DFT results

r2SCAN predicts that a random alloy of Sc0.25Ta0.75CoGe (space group Pnma) has a V/N of 14.2 A^3/atom.
r2SCAN with HSE06 band edges gives substitutional Li on the Ca site (LiCa) in monoclinic Ti3Ca2O8 (space group C2/m) an unpaired electron count at charge +2 of 1, an unpaired electron count at charge +1 of 0.00 and an unpaired electron count at charge -1 of 0.00.
r2SCAN with HSE06 band edges predicts that a missing S atom (VS) in cubic ZrOS (remark: further charges may be stable) has a ZPL energy for hole capture by the +1 charge state of 2.15 eV, a Franck-Condon shift dFC for capture of a hole by a center of charge +1 of 0.65 eV, a ⟨ħω⟩ (h⁺ capture, initial q = +1) of 42 meV, a S (Huang–Rhys, lower bound) for h⁺ capture at q = +1 of 15.4, a classical NMP hole-capture barrier (initial charge state +1) of 0.85 eV and a luminescence peak if a centre of charge +1 captures a hole radiatively of 1.49 eV.
r2SCAN gives a (110)-oriented cubic Co7Sc4Ge6 surface (space group Im-3m) (Sc2CoGe2-terminated, with 2 Co beneath and, on the other side, terminated by 2 Co, with 2 Ge beneath) a mean E_surf of 1.86 J/m² and an average isotropic surface stress (positive = tensile) of 0.9 N/m.
r2SCAN+rVV10 gives a (001)-oriented tetragonal HfCu4Te4 surface (space group I-42m) (Cu-terminated, with 2 Te beneath, from the bulk band edges) an electron affinity of 2.82 eV.
In the lab, CaGaN (P4/nmm) shows a volume of 16.05 Å³/atom (diffraction). r2SCAN gives CaGaN (space group P4/nmm) a V/N of 15.9 A^3/atom.
r2SCAN+U gives a (010)-oriented double perovskite OsFeCa2O6 surface (space group P21/c) (terminated by half a layer of O, with half a layer of O, Ca, O, FeOs, O, Ca, 2 O, 2 O and Ca beneath) a surface formation energy of 1.34 J/m².
r2SCAN with HSE06 band edges gives a missing Sn atom (VSn) in monoclinic Sn9TiO20 (space group C2/m) (Wyckoff site 4i, x = 0.4, y = 0, z = 0.9) an unpaired electron count at charge +2 of 0.00, an unpaired electron count at charge +1 of 1, an unpaired electron count at charge 0 of 0.00, an unpaired electron count at charge -1 of 1, an unpaired electron count at charge -3 of 1 and an unpaired electron count at charge -4 of 0.00.
r2SCAN gives monoclinic SrLaO4 (space group Cm) a V/N of 16.6 A^3/atom.
r2SCAN with HSE06 band edges predicts that a Sb self-interstitial (Sb_i) in kyawthuite (BiSbO4) (space group C2/c) (remark: further charges may be stable) has a transition level ε(5+/3+) measured from the VBM of 1.41 eV, a transition level ε(5+/3+) measured down from the CBM of 2.88 eV, a transition level ε(3+/2+) measured from the VBM of 3.33 eV, a transition level ε(3+/2+) measured down from the CBM of 0.97 eV, a transition level ε(2+/+) measured from the VBM of 3.38 eV and a transition level ε(2+/+) measured down from the CBM of 0.91 eV.
r2SCAN gives the (010) surface of Ti5C4N (space group Immm) (ending in Ti5C4N over Ti5C4N) a surface formation energy of 1.65 J/m².
r2SCAN with HSE06 band edges predicts that a missing Ga atom (VGa) in monoclinic ordered In0.125Ga0.875N (space group Cm) (2a position, fractional coordinates 0.09, 0, 0.67, equilibrated with the crystal's decomposition phases) (remark: further charges may be stable) has a defect formation energy of the +3 charge state for EF at the valence band edge of 3.96 eV, a defect formation energy of the +2 charge state for EF at the valence band edge of 4.70 eV, a defect formation energy of the +1 charge state for EF at the valence band edge of 5.40 eV, a defect formation energy of the 0 charge state for EF at the valence band edge of 6.95 eV, a defect formation energy of the -1 charge state for EF at the valence band edge of 7.52 eV and a defect formation energy of the -2 charge state for EF at the valence band edge of 9.27 eV.
r2SCAN with HSE06 band edges predicts that Sb on Te's site in Y6TeO12 (space group R-3) (in the growth that favours it most) (remark: further charges may be stable) has a defect formation energy at mid-gap of -0.36 eV.
HSE06 gives substitutional Ge on the Zr site (GeZr) in polar orthorhombic ZrO2 a transition level ε(2+/0) measured from the VBM of 0.99 eV, a transition level ε(2+/0) measured down from the CBM of 4.52 eV, a transition level ε(0/2−) measured from the VBM of 3.80 eV and a transition level ε(0/2−) measured down from the CBM of 1.70 eV.
r2SCAN+U predicts that a (100)-oriented triclinic BiCoO5As surface (space group P-1) (BiO-terminated, with O beneath, from the bulk band edges) has an electron affinity of 2.30 eV.
HSE06 predicts that a (001)-oriented tetragonal Hf3SiO8 surface (space group I-42m) (terminated by 2 O, with HfSi beneath, from the bulk band edges) has an IP of 8.78 eV.
r2SCAN gives the (001) surface of SrAu2 (space group Imma) (ending in 2 Au over Sr) a surface relaxation Δz of the outer Au atoms (relative to the slab center, outward positive) of -0.09 angstrom.
HSE06 predicts that a (100)-oriented orthorhombic MnSrBaSe3 surface (space group Pnma) (Sr-terminated, with Se, Ba, Se, Mn and Se beneath, from the bulk band edges) has an electron affinity of 0.79 eV.
r2SCAN+rVV10 predicts that AlTe (space group Fmm2) has a calculated band gap energy Eg of the free-standing monolayer of 2.10 eV, a calculated monolayer direct band gap of 2.70 eV and a calculated monolayer bandgap with SOC of 1.98 eV.
r2SCAN+rVV10 with HSE06 band edges gives the H interstitial (H_i) in orthorhombic RbI3 (space group Pnma) (at the allowed chemical potentials that minimize its formation energy) a defect formation energy at mid-gap of 1.34 eV.
r2SCAN predicts that a (111)-oriented monoclinic Lu2Si2O7 surface (space group C2/m) (O-terminated, with LuO beneath) has a surface relaxation Δz of the outer O atoms (relative to the slab center, outward positive) of -0.25 angstrom.
DD-RSH-CAM predicts that substitutional Hf on the Ge site (HfGe) in α-GeTe (remark: further charges may be stable) has a transition level ε(2+/+) measured from the VBM of 0.56 eV, a transition level ε(2+/+) measured down from the CBM of 0.00 eV, a transition level ε(+/0) measured from the VBM of 0.56 eV and a transition level ε(+/0) measured down from the CBM of 0.00 eV.
r2SCAN with HSE06 band edges predicts that antisite Sb on the Ge sublattice (SbGe) in tetragonal ScGeSbO6 (space group P42nm) (at the allowed chemical potentials that minimize its formation energy) (remark: further charges may be stable) has a defect formation energy of the +1 charge state for EF at the valence band edge of -2.66 eV and a defect formation energy of the -1 charge state for EF at the valence band edge of 4.95 eV.
r2SCAN with HSE06 band edges predicts that substitutional Al on the Si site (AlSi) in H-type La2Si2O7 (space group P-1) (2i, frac. coords. 0.16 0.19 0.41, growth conditions minimizing the defect's E_form) has a defect formation energy at mid-gap of -0.32 eV.